Computed values

Al2Ba2HgO6 in R-3m, rhombohedral by PBEsol => volume 16.5 A^3/atom
InN6Sc2Y3 in P3m1, trigonal, biaxially strained by +0.5% in the (0001) plane by PBE => volume 13.5 A^3/atom
rhodochrosite (CMnO3) by SevenNet-l3i5 (machine-learned potential) => volume 10.8 A^3/atom [measured: volume = 10.29 Å³/atom (295 K, diffraction)]
Mg3CdO4 in Pm-3m, -2% biaxial strain in the (001) plane by r²SCAN => volume 10.3 A^3/atom
2H-CuInO2 in P6_3/mmc, hexagonal, biaxially strained by +1.2% in the (0001) plane by PBE => volume 14.5 A^3/atom [measured: unstrained CuInO2 (R-3m): volume = 13.60 Å³/atom (diffraction)]
AuBi4 in P4/nbm, tetragonal by MACE-MPA-0 (machine-learned potential) => volume 30.0 A^3/atom
K5NaSe3 in P-62m, hexagonal, at 3 GPa by PET-MAD-S 1.6 (machine-learned potential) => volume 30.2 A^3/atom
ZrSi2O6 in C222, +2.4% biaxial strain in the (001) plane by SevenNet-0+D3(BJ) (machine-learned potential) => volume 17.7 A^3/atom
ordered PbHf0.5Zr0.5O3 in P4mm, tetragonal by PBEsol => volume 14.2 A^3/atom
GeSiW in Pm, monoclinic, biaxially strained by +1% in the (001) plane by PBE => volume 14.8 A^3/atom
sphalerite (SZn) by PBE => volume 20.2 A^3/atom [measured: volume = 19.84 Å³/atom (diffraction)]
AlLiO6Sn2 in R3, rhombohedral by PBEsol => volume 10.6 A^3/atom
AlCCrTi in P-3m1, trigonal, biaxially strained by +2% in the (0001) plane by PBE => volume 12.8 A^3/atom
Co6FeMn in P4/mmm, tetragonal by PBE => volume 11.1 A^3/atom
ordered Sn0.5Ge0.5 in Imm2, orthorhombic, uniaxial strain ∥ [010]: +2.4% by PBEsol => volume 28.9 A^3/atom
Al4PAs3 in P-4m2 by GFN1-xTB (tight binding) => volume 21.6 A^3/atom
Co3Cr3Ir2 in P-6m2, hexagonal by r²SCAN => volume 11.5 A^3/atom
Mg6S5Se in P3m1, trigonal by PET-MAD-S 1.6 (machine-learned potential) => volume 23.3 A^3/atom
β-B4LaO12Sc3 in R32, rhombohedral by PET-OMat-S (machine-learned potential) => volume 11.4 A^3/atom [measured: B4LaO12Sc3 (Cc): volume = 11.10 Å³/atom (diffraction)]
Hf2WVO8 in Cmmm, +1% biaxial strain in the (100) plane by PBEsol => volume 11.9 A^3/atom
PbGeO2 in P4/nmm by LDA => volume 16.1 A^3/atom
ordered Ta0.75Nb0.25C in Pmm2, orthorhombic, uniaxial strain ∥ [001]: +1% by PET-MAD-S 1.6 (machine-learned potential) => volume 11.7 A^3/atom
AlBN2 in Cm, monoclinic, uniaxial strain ∥ [010]: +3% by CHGNet 0.3.0 (machine-learned potential) => volume 8.9 A^3/atom
zinc-blende Si0.5Ge0.5, uniaxial strain ∥ [111]: +2% by PBEsol => volume 21.7 A^3/atom